Calculated properties

Crystal & Space group & Case & Method & Remark & Result & experimental value \\
\hline
Sc$_2$InGaN$_4$ & P2/m & biaxial ε$_∥$ = +2.4%, (001) plane & DFT-r2SCAN & - & theoretical band-gap energy 1.77 eV & - \\
HfPt2Au & I4/mmm & -0.5% biaxial strain in the (001) plane & DFT-r2SCAN & - & a 4.046 Å; cell parameter along the c axis 8.103 Å; volumetric mass density 19.17 g cm⁻³; average nearest-neighbor distance 2.861 Å; smallest first-neighbour distance of gold 2.861 Å; maximum first-shell bond length around gold 2.863 Å & - \\
cubic BTO & Pm$\bar{3}$m & - & rigid-ion Morse (force field) & - & average volume per atom 12.8 A^3/atom & volume = 13.14 Å³/atom (298 K, diffraction) \\
TlCdRhCl$_6$ & P312 & biaxial ε$_∥$ = -0.5%, (10$\bar{1}$0) plane & PET-OMAD-S (machine-learned potential) & without LO-TO splitting & highest optical phonon frequency at Γ 314 cm⁻¹ & - \\
AgAu$_5$In & Cm & - & PET-OMAD-S (machine-learned potential) & - & speed of sound (shear waves, polycrystal) 1.191 km/s; Debye characteristic temperature from elastic data 155.2 K & - \\
Ta$_2$PtAl$_3$ & P6$_3$/mmc & - & DFT-HSE06 & - & average DOS within approximately ±0.4 eV of the Fermi level 0.293 states/eV per atom; Voigt–Reuss–Hill shear modulus 119.7 GPa; polycrystalline Young's modulus (Hill) 297.4 GPa; elastic stiffness constant C$_{11}$ 339.8 GPa; elastic stiffness constant C$_{12}$ 99.62 GPa; elastic stiffness constant C$_{13}$ 119.7 GPa & - \\
ScZr$_2$Al & I4/mmm & - & DFT-PBEsol & - & average DOS within approximately ±0.2 eV of the Fermi level 1.015 states/eV per atom; ⟨v$_F$⟩ 3.296 10⁵ m/s; Voigt–Reuss–Hill shear modulus 45.39 GPa; polycrystalline Young's modulus (Hill) 116.8 GPa; elastic stiffness constant C$_{11}$ 135.1 GPa; elastic stiffness constant C$_{12}$ 86.20 GPa & - \\
TiNi$_5$ & Cmmm & uniaxially strained by -3% along [001], zero transverse strain & DFT-HSE06 & without LO-TO splitting & highest optical phonon frequency at Γ 297 cm⁻¹ & - \\
Zn$_4$VPN$_6$ & Cm & - & DD-r2SCANH & - & theoretical direct gap E$_g$,dir 3.084 eV & - \\
Ba$_2$Sn$_3$O$_8$ & C2/m & biaxial ε$_∥$ = -1.5%, (001) plane & rigid-ion Morse (force field) & - & average volume per atom 16.1 A^3/atom & - \\
In$_2$GaAlS$_4$ & I$\bar{4}$ & - & DFT-r2SCAN & - & average volume per atom 24.8 A^3/atom & - \\
RhAg$_3$Zn$_4$ & P4/mmm & - & DFT (LDA) & - & average DOS within approximately ±0.2 eV of the Fermi level 0.268 states/eV per atom & - \\
TiAg$_3$ & P6$_3$/mmc & biaxial ε$_∥$ = -1%, (0001) plane & DFT-PBEsol & - & a 5.716 Å; cell parameter along the c axis 4.649 Å; volumetric mass density 9.380 g cm⁻³; average nearest-neighbor distance 2.842 Å; smallest first-neighbour distance of silver 2.841 Å; maximum first-shell bond length around silver 2.874 Å & - \\
TiWPtAl$_5$ & Pmm2 & - & DFT-r2SCAN & - & E$_f$ -0.45 eV/atom & - \\
CrB-type NbB & Cmcm & - & DFT (LDA) & - & E$_f$ -0.83 eV/atom & - \\
Pb$_2$ZnS$_3$ & Cmcm & in the unit cell of Pb$_2$CdS$_3$ & DFT-HSE06 & - & theoretical band-gap energy 1.12 eV & - \\
gamma′-GaSe & R-3m & -3% biaxial strain in the (0001) plane & rev-vdW-DF2 & - & theoretical band-gap energy 1.12 eV & unstrained GaSe (phase not stated): band gap = 2.01 eV \\
CdZnSi$_2$As$_4$ & I$\bar{4}$ & - & PBEsol+D3 & without LO-TO splitting & highest optical phonon frequency at Γ 404 cm⁻¹ & - \\
Cd$_4$MgTe$_5$ & R3m & - & DFT-HSE06 & - & theoretical direct gap E$_g$,dir 1.754 eV & - \\
CdHg$_2$Zn$_2$S$_5$ & I$\bar{4}$m2 & - & Stillinger-Weber (force field) & without LO-TO splitting & highest optical phonon frequency at Γ 442 cm⁻¹ & - \\
NbCo$_5$ & P$\bar{6}$2m & - & DFT-r2SCAN & doubtful & bulk modulus K 203 GPa & - \\
phenacite-type germanium nitride & - & biaxial ε$_∥$ = -2%, (10$\bar{1}$0) plane & PET-OMat-S (machine-learned potential) & - & elastic strain energy 10.80 meV per atom; mean in-plane normal stress in the tension-positive convention -6.952 GPa & - \\
MnRe$_3$Ga$_4$Si$_4$ & I4mm & uniaxial [110] strain of +3% & GAM & - & elastic strain energy 10.56 meV per atom; uniaxial stress σ (positive in tension) 9.056 GPa & - \\
calcium selenide & P6$_3$/mmc & - & DFT-r2SCAN & - & maximum phonon frequency at Γ (simulation cell) 240.3 cm⁻¹ & - \\
Al$_2$SiS & I$\bar{4}$2d & uniaxial [100] strain of +1% & PET-MAD-S 1.6 (machine-learned potential) & - & elastic strain energy 0.330 meV per atom; uniaxial stress σ (positive in tension) 0.534 GPa & - \\
SnW$_2$Se$_6$ & C2/m & - & rVV10 & - & bulk modulus K 39 GPa & - \\
SrTiF$_5$ & C2/c & - & DFT-HSE06 & - & theoretical band-gap energy 3.26 eV & - \\
NbWO4 & P2/m & - & PBEsol+DMFT & - & highest long-lived on-site d-electron moment in the paramagnetic (PM) phase 0.071 μ_B; maximum equal-time d-shell moment 1.468 μ_B; mass enhancement factor 1.033 & - \\
W$_2$Cr$_3$Si & Amm2 & - & DFT-r2SCAN & without LO-TO splitting & highest optical phonon frequency at Γ 364 cm⁻¹ & - \\
AlB$_2$P$_2$As & I$\bar{4}$m2 & biaxial ε$_∥$ = -1.5%, (100) plane & DFT-r2SCAN & - & elastic strain energy 6.939 meV per atom; mean in-plane normal stress in the tension-positive convention -4.924 GPa & - \\
Hg$_3$ZnSe$_3$Te & R3m & - & optPBE-vdW & - & E$_f$ -0.23 eV/atom & - \\
Sc$_3$TiIr$_4$ & P4/mmm & - & AM05 & - & average DOS within approximately ±0.2 eV of the Fermi level 0.448 states/eV per atom & - \\